Computed values

HoSF (P4/nmm) by SevenNet-0 (machine-learned potential) => volume 16 Å³ per atom; vs experimental value: volume = 16.11 Å³/atom (diffraction)
CrWB8 (Pmmm, no. 47) by OFR2 => volume 8 Å³ per atom
Rb3TaSe2Po2 (Fmm2) by DFT-r2SCAN => volume 42 Å³ per atom
Rh3Co4 (Imm2, no. 44) by DFT-PBEsol => volume 12 Å³ per atom
ordered HgSn0.5Ge0.5As2 (I-4, no. 82) by DFT-r2SCAN => volume 27 Å³ per atom
CsIF (I4/mmm, no. 139) by DFT-PBEsol => volume 33 Å³ per atom
PdSi (P4/nmm, no. 129) by r2SCAN+rVV10 => volume 14 Å³ per atom; vs experimental value: PdSi (Pnma): volume = 14.65 Å³/atom (diffraction)
SrZnInGa2 (C2, no. 5) by DFT-r2SCAN => volume 22 Å³ per atom
Pb2SnS2Te (P-3m1, no. 164) by PET-OMat-S (machine-learned potential) => volume 29 Å³ per atom
CaPt2Au4 (I4/mmm, no. 139) by DFT-r2SCAN => volume 19 Å³ per atom
Fe6In2SnPb3 (Imm2, no. 44) by PET-OMat-S (machine-learned potential) (remark: not the ground state) => volume 19 Å³ per atom
Sc4As2PSe (P4/mmm, no. 123) by MACE-MPA-0 (machine-learned potential) => volume 20 Å³ per atom
Ge2Sb2SeTe4 (Cm, no. 8) by DFT-PBEsol => volume 29 Å³ per atom
Mg4Zn2S4TeSe (Cm, no. 8) by DFT-PBEsol => volume 23 Å³ per atom
Ca5Ag (P4/mmm) by DFT-r2SCAN => volume 37 Å³ per atom
ordered Sr0.5Ca0.5TiF6 (R-3m, no. 166) by PET-MAD-S 1.6 (machine-learned potential) => volume 12 Å³ per atom
Li2AgAsSe2S2 (Fmm2, no. 42) by PET-MAD-S 1.6 (machine-learned potential) => volume 22 Å³ per atom
Ti12CuNi3 (I4/mmm, no. 139) by DFT-PBEsol => volume 15 Å³ per atom
ordered Zn0.25Cd0.75S0.25Se0.25Te0.5 (Pm, no. 6) by DFT-PBEsol => volume 29 Å³ per atom
Zr5Ti3Co2Ag6 (I4mm) by MACE-MPA-0 (machine-learned potential) => volume 18 Å³ per atom
ordered Zr0.5Ti1.5B (Cm, no. 8) by optB88-vdW => volume 14 Å³ per atom
Fe2CoPt3 (P2/m, no. 10) by DFT-PBEsol => volume 13 Å³ per atom
CoAl3 (P-3m1, no. 164) by EAM (force field) => volume 14 Å³ per atom
Ni10PbSiAs2 (I4/mmm, no. 139) by DFT-HSE06 => volume 12 Å³ per atom